Simulation summary

Compound  Symmetry  Case  experiment  Theory  Calculated direct band gap [eV]
Si2GeN4  P21/m  (010) surface, 7.4 Å film  -  DFT-LDA  1.032
HgSnS2  R3m  free-standing 2D crystal, 1 monolayer  -  HSEsol  0.202
As2Se3  C2/m  free-standing 2D crystal, 2 ML  bulk As2Se3 (phase not stated): smallest direct gap = 2.0 eV (single crystal, 300 K, optical absorption)  revTPSS  0.851
rock-salt SrTe (110) surface  Fm-3m  9.4 Å slab  bulk SrTe (Fm-3m): smallest direct gap = 3.6 eV (optical spectroscopy)  GGA-PBE  1.522
WTe2  R3m  -  -  DFT-LDA  0.963
Sn4PbTe5 (110) surface  I4/mmm  6.4 Å slab  -  HSE  1.102
cinnabar HgTe (10-10) surface  P3121  6.8 Å slab  bulk HgTe (F-43m): band gap = 0 eV (a semimetal, at an unstated temperature)  HSE06@PBE  1.273
ordered Ga0.5Al0.5N  R3m  -  -  WC  2.556
zinc-blende Si0.5Ge0.5 (110) surface  F-43m  d_slab = 9.8 Å, hydrogen termination  -  GGA-PBE  1.078
1T-HfSe2  -  free-standing 2D crystal, 1 monolayer  bulk HfSe2 (1T, P-3m1): smallest direct gap = 2.02 eV (reflectivity)  r2SCAN+rVV10  1.802
GaInPAs (010) surface  Cm  6.1 Å slab  -  HSE06@PBE  1.285
Al2PSb  R3m  (11-20) surface, 14.4 Å film  -  GGA-PBE  0.854
Al2BP3 (100) surface  I-4m2  7.2 Å slab  -  GGA-PBEsol  0.921
ordered Mg0.5Cd0.5S (11-20) surface  R3m  8.1 Å slab  -  HSEsol  3.380
In2NP (110) surface  Pmc21  16.6 Å slab  -  HSE  1.095
GeO2  -  (001) film, about 7 Å thick  -  HSE06@PBE  2.019
cubic PbF2 (111) surface  -  3.4 Å slab  bulk PbF2 (CaF2 type, Fm-3m): band gap = 5.0 eV (approximate)  r²SCAN  4.772
3R-MoS2  R3m  sheet, 3 layers  -  HSE06@PBE  2.207
ordered Mg0.25Zn0.75O  P3m1  -  Mg0.25Zn0.75O (alloy, P63mc): band gap = 3.83 eV (film, optical absorption)  HSE03  2.662
Ge2SbBiS5  P3m1  free-standing 2D crystal, 1 monolayer  -  HSE06@PBE  1.131
HfZrO4  P21  (100) surface, 15.3 Å film  -  PBE0@PBE  6.094
ordered KBr0.5I0.5 (110) surface  P4/mmm  5.9 Å slab  -  WC  3.856
TiHf2S6  C2/m  -  -  DFT-LDA  0.484
AlOCl  Pmmn  -  -  HSE06@PBE  7.623
GaIn2NAs2  I-4m2  (100) surface, 4.0 Å film  -  GGA-PBE  0.251
wurtzite CdTe  P63mc  (11-20) surface, 11.6 Å film  CdTe (P63mc): band gap = 1.47 eV (film, UV-Vis absorption)  PBEsol+D3(BJ)  1.693
Al4PAs2Sb  R3m  (11-20) surface, 10.2 Å film  -  HSEsol  1.448
Janus SnSSe  P3m1  free-standing 2D crystal, 1 monolayer  -  PBE0@PBE  2.821
huanzalaite (WMgO4)  -  (010)-oriented surface, 17.3 Å slab  bulk WMgO4 (wolframite, P2/c): band gap = 4.06 eV (direct, optical absorption)  HSE  4.873
6H-ZnS  P63mc  (10-10) surface, 7.8 Å film  bulk ZnS (6H, P63mc): band gap = 3.84 eV  HSE06@PBE  1.992
rock-salt PbTe  Fm-3m  -  smallest direct gap = 0.32 eV (rocksalt, 300 K)  PBE0@PBE  1.587
InAl2P3  -  (010) film, about 12 Å thick ({110} on the underlying cubic axes), with Sb for the outermost P  -  GGA-PBE  0.872